| Formula | Space group | Case | Method | Remark | Result | experiment |
|---|---|---|---|---|---|---|
| Cu2MgSnS4 | P-3m1, No. 164 | at 4 gigapascals | PBE | - | N(E) within ~0.2 eV of E_F 0.506 states/eV per atom | - |
| WMoS2Se2 | - | 2D sheet, biaxial in-plane strain ε = +2.25% | PBE | - | CBM depth below vacuum 4.29 eV | - |
| MnPtTe2 | Pmma, No. 51 | under uniaxial strain of +2% in the [100] direction, other dimensions fixed | PBE | - | N(E) within ~0.2 eV of E_F 0.670 states/eV per atom; DOS spin polarization near E_F -18.19 %; maximum atom-resolved spin moment 3.157 μB | - |
| K2Ge2Se5 | P2_1/m, No. 11 | [001], [010] shear strain component = +6.75% | PBE | - | shear stress τ 0.162 GPa | - |
| T2-MgAl2C2 | P-3m1 | - | PBEsol | - | average electron effective mass 0.36 m_e | - |
| ScNbO4 | Cmmm, No. 65 | - | SevenNet-0 (machine-learned potential) | - | Hill shear modulus 75.65 GPa; Hill Young's modulus E_H 198.7 GPa; Poisson's ratio from the Hill-averaged bulk and shear moduli 0.314; polycrystalline longitudinal sound velocity 7.842 km s⁻¹; S-wave velocity of the polycrystalline material 4.088 km s⁻¹; Debye temperature (elastic) 589.3 K | - |
| Sr2HfTiO6 | Amm2, No. 38 | uniaxial [100] strain of -2.4% | r²SCAN | - | average volume per atom 12.9 Å^3/atom | - |
| HfGe3O8 | Cmmm, No. 65 | (001) in-plane biaxial strain of -2.4% | PET-MAD-S 1.6 (machine-learned potential) | - | E_strained − E_unstrained 14.94 meV atom⁻¹; ⟨σ_∥⟩ (tension positive) -10.26 GPa | - |
| ScGa2AlO6 | R3, No. 146 | [0001], [11-20] shear strain component = +1.5% | SevenNet-l3i5 (machine-learned potential) | - | E_strained − E_unstrained 0.546 meV atom⁻¹; shear stress τ 1.134 GPa | - |
| Cd2AsBr | P3m1 | - | PBEsol | without LO-TO splitting | top zone-centre optical mode 210 cm⁻¹ | - |
| Cd2SSe | R3m | -3% biaxial strain in the (0001) plane, other dimensions held | SevenNet-l3i5+D3(BJ) (machine-learned potential) | - | E_strained − E_unstrained 18.87 meV atom⁻¹; ⟨σ_∥⟩ (tension positive) -3.949 GPa | - |
| ordered Ge0.75Si0.25 | P3m1, No. 156 | - | r²SCAN | - | computed band gap 0.26 eV | - |
| Nb2W5 | C2/m, No. 12 | - | MACE-MPA-0 (machine-learned potential) | without LO-TO splitting | top zone-centre optical mode 261 cm⁻¹ | - |
| CsPbCl2Br | P4/mmm | -3% uniaxial strain along [100] | SCAN | - | average electron effective mass 0.21 m_e | - |
| Fe6CoPt | P4/mmm, No. 123 | uniaxial [110] strain of -3% | PBE | - | unit-cell edge length a 4.070 Å; lattice constant c 5.905 Å; D_calc 10.01 g/cm³; average nearest-neighbor distance 2.492 Å; d_min(Co–first shell) 2.468 Å; maximum distance from Co to its first-shell neighbors 2.468 Å | - |
| NiSi2 | Fm-3m, No. 225 | - | GFN1-xTB (tight binding) | - | average volume per atom 15.0 Å^3/atom | volume = 13.17 Å³/atom (diffraction) |